First-principles data

formula & symmetry & case & functional & result & measured \\
\hline
Ta2AsP & P-6m2 & - & r²SCAN & wavenumber of the lowest-lying optical phonon at the Brillouin zone centre (negative if imaginary) 153.1 cm^-1 & - \\
cubic dicopper oxide & Pn$\bar{3}$m, cubic & +3% uniaxial deformation along [111] & PBE & wavenumber of the lowest-lying optical phonon at the Brillouin zone centre (negative if imaginary) 61.45 cm^-1 & - \\
tetragonal YAgTi$_{2}$O$_{6}$ & I$\bar{4}$2m, tetragonal & - & MACE-MPA-0+D3(BJ) (machine-learned potential) & wavenumber of the lowest-lying optical phonon at the Brillouin zone centre (negative if imaginary) -154.1 cm^-1 & - \\
tetragonal CuInSn$_{2}$P$_{4}$ & I$\bar{4}$, tetragonal & - & PBE & wavenumber of the lowest-lying optical phonon at the Brillouin zone centre (negative if imaginary) 81.72 cm^-1 & - \\
ordered Ge$_{0.5}$Sn$_{0.5}$Se$_{2}$ & - & 2D form & PBEsol & wavenumber of the lowest-lying optical phonon at the Brillouin zone centre (negative if imaginary) 65.06 cm^-1 & - \\
EuGe2-type barium disilicide & - & - & PBEsol & wavenumber of the lowest-lying optical phonon at the Brillouin zone centre (negative if imaginary) 143.8 cm^-1 & - \\
t-hafnium dioxide & - & - & PBEsol & wavenumber of the lowest-lying optical phonon at the Brillouin zone centre (negative if imaginary) 104.4 cm^-1 & - \\
C15 CaPd$_{2}$ & Fd$\bar{3}$m, cubic & under 3 GPa pressure & SevenNet-l3i5 (machine-learned potential) & wavenumber of the lowest-lying optical phonon at the Brillouin zone centre (negative if imaginary) 62.90 cm^-1 & - \\
cubic TiSi$_{5}$N$_{8}$ & F$\bar{4}$3m, cubic & - & PBEsol & wavenumber of the lowest-lying optical phonon at the Brillouin zone centre (negative if imaginary) 286.4 cm^-1; average ε$_{∞}$ 6.620; static refractive index n(0) averaged over directions 2.573; Δn (n$_{e}$ − n$_{o}$) 0.000 & - \\
rhombohedral ordered Hg$_{0.5}$Zn$_{0.5}$S & R3m, rhombohedral & - & PBE & wavenumber of the lowest-lying optical phonon at the Brillouin zone centre (negative if imaginary) 38.87 cm^-1 & - \\
tetragonal Eu$_{2}$SnTiO$_{6}$ & P4/mmm, tetragonal & - & MACE-MPA-0 (machine-learned potential) & wavenumber of the lowest-lying optical phonon at the Brillouin zone centre (negative if imaginary) -43.94 cm^-1 & - \\
tetragonal Pb$_{4}$SnTe$_{5}$ & I4/mmm, tetragonal & - & GFN1-xTB (tight binding) & wavenumber of the lowest-lying optical phonon at the Brillouin zone centre (negative if imaginary) 21.62 cm^-1 & - \\
cubic FeCoPt$_{2}$ & F$\bar{4}$3m, cubic & - & PET-OMat-S (machine-learned potential) & wavenumber of the lowest-lying optical phonon at the Brillouin zone centre (negative if imaginary) 106.1 cm^-1 & - \\
Pb2ZrTiO6 & I4/m & - & PBE & wavenumber of the lowest-lying optical phonon at the Brillouin zone centre (negative if imaginary) -89.89 cm^-1 & - \\
1T-tin(IV) selenide & P$\bar{3}$m1, trigonal & - & LDA & wavenumber of the lowest-lying optical phonon at the Brillouin zone centre (negative if imaginary) 127.7 cm^-1 & - \\
anti-Ruddlesden-Popper Sr$_{4}$Sb$_{2}$O & I4/mmm, tetragonal & - & SCAN & wavenumber of the lowest-lying optical phonon at the Brillouin zone centre (negative if imaginary) 19.55 cm^-1 & - \\
InAl2N3 & P3m1 & +2% uniaxial strain along [11-20] & PBE & wavenumber of the lowest-lying optical phonon at the Brillouin zone centre (negative if imaginary) 106.0 cm^-1 & - \\
hexagonal ordered CoBr$_{1.5}$I$_{0.5}$ & P$\bar{6}$m2, hexagonal & - & SevenNet-0 (machine-learned potential) & wavenumber of the lowest-lying optical phonon at the Brillouin zone centre (negative if imaginary) -33.09 cm^-1 & - \\
rhombohedral strontium disilicide & R$\bar{3}$m, rhombohedral & - & r²SCAN & wavenumber of the lowest-lying optical phonon at the Brillouin zone centre (negative if imaginary) 129.5 cm^-1 & - \\
tetragonal ordered Sn$_{0.1}$Si$_{0.9}$ & I$\bar{4}$m2, tetragonal & +0.5% uniaxial deformation along [001] & PBEsol & wavenumber of the lowest-lying optical phonon at the Brillouin zone centre (negative if imaginary) 69.13 cm^-1 & - \\
wurtzite zinc(II) sulfide & - & - & PBEsol & wavenumber of the lowest-lying optical phonon at the Brillouin zone centre (negative if imaginary) 66.88 cm^-1; average ε$_{∞}$ 5.990 & ZnS (zincblende, F-43m): electronic permittivity 5.105 (polycrystal, CVD multispectral grade, high-frequency limit) \\
orthorhombic W$_{2}$MoO$_{9}$ & Cmmm, orthorhombic & - & PET-OMAD-S (machine-learned potential) & wavenumber of the lowest-lying optical phonon at the Brillouin zone centre (negative if imaginary) -306.2 cm^-1 & - \\
trigonal ordered ZnS$_{0.5}$Te$_{0.5}$ & P3m1, trigonal & under biaxial strain of -2.25% in the (11$\bar{2}$0) plane, other dimensions fixed & PET-OMat-S (machine-learned potential) & wavenumber of the lowest-lying optical phonon at the Brillouin zone centre (negative if imaginary) 41.66 cm^-1 & - \\
Cd3Hg2S3Se2 & R3m & - & PBEsol+D3 & wavenumber of the lowest-lying optical phonon at the Brillouin zone centre (negative if imaginary) 15.65 cm^-1 & - \\
GaAlN2 & P3m1 & -2% biaxial strain in the (0001) plane & PBEsol & wavenumber of the lowest-lying optical phonon at the Brillouin zone centre (negative if imaginary) 176.1 cm^-1; average ε$_{∞}$ 5.061; static refractive index n(0) averaged over directions 2.250; Δn (n$_{e}$ − n$_{o}$) 0.062 & Al0.5Ga0.5N (alloy, P63mc): electronic permittivity 4.4 (film, in the basal plane, infrared ellipsometry) \\
wurtzite CdTe & P63mc & +1.6% biaxial strain in the (0001) plane, other dimensions held & Stillinger-Weber (force field) & wavenumber of the lowest-lying optical phonon at the Brillouin zone centre (negative if imaginary) 47.36 cm^-1 & - \\
AlSbFe2O6 & R3 & - & PET-OMat-S (machine-learned potential) & wavenumber of the lowest-lying optical phonon at the Brillouin zone centre (negative if imaginary) 143.6 cm^-1 & - \\
cubic perovskite strontium titanium oxide & - & +2% uniaxial deformation along [110] & PBEsol & wavenumber of the lowest-lying optical phonon at the Brillouin zone centre (negative if imaginary) -138.0 cm^-1; average ε$_{∞}$ 6.405 & unstrained SrTiO3 (Pm-3m): electronic permittivity 5.8 (powder, infrared reflectivity fit) \\
ScSbSeTe2 & - & sheet & PET-OMat-S (machine-learned potential) & wavenumber of the lowest-lying optical phonon at the Brillouin zone centre (negative if imaginary) 50.54 cm^-1 & - \\
wurtzite InN & P63mc & - & PET-OMat-S+D3(BJ) (machine-learned potential) & wavenumber of the lowest-lying optical phonon at the Brillouin zone centre (negative if imaginary) 88.81 cm^-1 & - \\
tetragonal Pb$_{2}$SnTiO$_{6}$ & P4/mmm, tetragonal & - & PBEsol & wavenumber of the lowest-lying optical phonon at the Brillouin zone centre (negative if imaginary) -168.8 cm^-1 & - \\
Mg2Si & Fm-3m & - & PBE+D3(BJ) & wavenumber of the lowest-lying optical phonon at the Brillouin zone centre (negative if imaginary) 269.6 cm^-1 & - \\